DFT results

Formula	Space group	System	Method	Remark	Result	experimental value
MoCd$_{3}$N$_{4}$	#31	-	LDA	doubtful: it includes the strain energy of another functional's geometry	energy of formation -0.1 eV per atom	-
K$_{2}$N$_{3}$I	#127	-	r2SCAN	-	lowest optical phonon at the zone centre (negative if imaginary) 45.86 cm⁻¹	-
AuNi$_{2}$Si	#123	in the unit cell of Ni$_{2}$AuGa	PBEsol	doubtful	net moment 0.0 μB per atom	-
ordered CaS$_{0.5}$Se$_{0.5}$	#166	(0001) biaxial strain, ε = -0.75%	PBEsol	-	static permittivity 12	-
WPd4	I4/m	on the lattice of WNi4	PBEsol	-	resistivity from phonons at 300 K (in the basal plane) 9.351 μΩ cm; resistivity from phonons at 300 K (along c) 8.528 μΩ cm; electron-phonon coupling constant λ 0.203; electrons' mean free path at 300 K 12.63 nm	-
LaNbS4	I41/a	-	PBEsol	without LO-TO splitting	top optical phonon 416 cm⁻¹	-
MnTe	I-4m2	-	r2SCAN+SOC	-	theoretical band gap 1.9 eV	MnTe (NiAs type, P63/mmc): optical gap = 1.3 eV (approximate value)
PNO	I212121	+2% biaxial strain in the (010) plane	PBEsol	without LO-TO splitting	top optical phonon 1270 cm⁻¹	-
NiIrV	#194	-	SevenNet-0 (machine-learned potential)	without LO-TO splitting	top optical phonon 241 cm⁻¹	-
MoW3N2	Pmm2	-	r2SCAN	-	mean distance from W to its 2 nearest neighbours 2.131 Å	-
Tl$_{2}$Cu$_{2}$STe$_{3}$	#5	-	r2SCAN	without LO-TO splitting	top optical phonon 284 cm⁻¹	-
ordered Mg$_{0.5}$Zn$_{0.5}$Te	#115	-1.2% strain applied along the [001] axis	PBEsol	-	lowest optical phonon at the zone centre (negative if imaginary) 53.78 cm⁻¹; mean lattice thermal conductivity at 300 K 9.236 W/(m K); lattice thermal conductivity across the c axis at 300 K 9.987 W/(m K); lattice thermal conductivity along the c axis at 300 K 7.735 W/(m K); mean lattice thermal conductivity at 300 K with a single isotope of each element 9.538 W/(m K)	-
ordered MnS$_{0.25}$Te$_{0.75}$	#160	-	PET-OMat-S (machine-learned potential)	not the ground state	bulk modulus 28 GPa	-
CsNaPdH2	I4mm	+0.75% biaxial strain in the (001) plane	PBEsol	-	volume 22 Å³ per atom	-
barium gallate	#4	in the unit cell of SrGa$_{2}$O$_{4}$	AM05	-	theoretical smallest direct gap 3.552 eV	-
ZnWO4	P2/c	-	AM05	-	volume 11 Å³ per atom	volume = 11.03 Å³/atom (diffraction)
LuY$_{2}$LaO$_{6}$	#156	(0001) biaxial strain, ε = -1.5%	PBEsol	-	static permittivity 21	-
Ga$_{2}$PdRhTi$_{2}$	#187	-	r2SCAN	-	resistivity from phonons at 300 K (in the basal plane) 36.89 μΩ cm; resistivity from phonons at 300 K (along c) 21.57 μΩ cm; electron-phonon coupling constant λ 0.457; electrons' mean free path at 300 K 4.812 nm	-
KOsF6	R-3m	-	r2SCAN+D3(BJ)	-	volume 15 Å³ per atom	KOsF6 (R-3): volume = 15.14 Å³/atom (diffraction)
AlGa$_{3}$As$_{3}$N	#25	-	r2SCAN	-	energy of formation -0.4 eV per atom	-
SnAu$_{5}$	#155	at 20 gigapascals	PBEsol	-	lowest optical phonon at the zone centre (negative if imaginary) 57.64 cm⁻¹	-
cubic antiperovskite Sr3GeO	Pm-3m	-	r2SCAN	without LO-TO splitting	top optical phonon 283 cm⁻¹	-
Li2PbGeS4	I-42m	-	r2SCAN	without LO-TO splitting	top optical phonon 391 cm⁻¹	-
GaBiSe	P21/m	-	HSE06+D3(BJ)	without LO-TO splitting	top optical phonon 267 cm⁻¹	-
AlZn$_{3}$Mg$_{2}$	#166	+1.6% (0001) biaxial strain, out-of-plane dimension fixed	HSE06	-	density of states within about 0.2 eV of the Fermi level 0.276 states/eV per atom; energy relative to the unstrained cell 4.101 meV/atom; mean in-plane stress, positive in tension 2.146 GPa	-
La3Al	Pm-3m	-	mBEEF	-	density of states within about 0.2 eV of the Fermi level 1.318 states/eV per atom; mean Fermi velocity 3.202 10⁵ m/s	-
ordered Ta$_{0.75}$Nb$_{0.25}$Rh	#139	-	PBEsol	-	volume 15 Å³ per atom	-
Pt$_{3}$Te$_{2}$	#155	-	HSE06	-	density of states within about 0.2 eV of the Fermi level 0.259 states/eV per atom; shear modulus (Hill average) 42.05 GPa; Young's modulus (Hill average) 112.6 GPa; elastic constant C11 182.5 GPa; elastic constant C12 107.5 GPa; elastic constant C13 71.10 GPa	-
Heusler AlIr$_{2}$Mn	#225	-	LDA	-	density of states within about 0.2 eV of the Fermi level 0.615 states/eV per atom; mean Fermi velocity 2.457 10⁵ m/s; spin polarisation near the Fermi level 97.35 %; largest spin moment on one atom 3.259 μB	-
SnZn$_{2}$SiN$_{4}$	#82	(001) biaxial strain, ε = +2%	PBEsol	-	static permittivity 12	-
magnesium telluride	#160	-	PBEsol+D3(BJ)	-	theoretical smallest direct gap 2.709 eV	MgTe (F-43m): band gap = 3.67 eV (2 K)
CsBa2TlI6	R3	-	HSE06	-	theoretical smallest direct gap 4.852 eV	-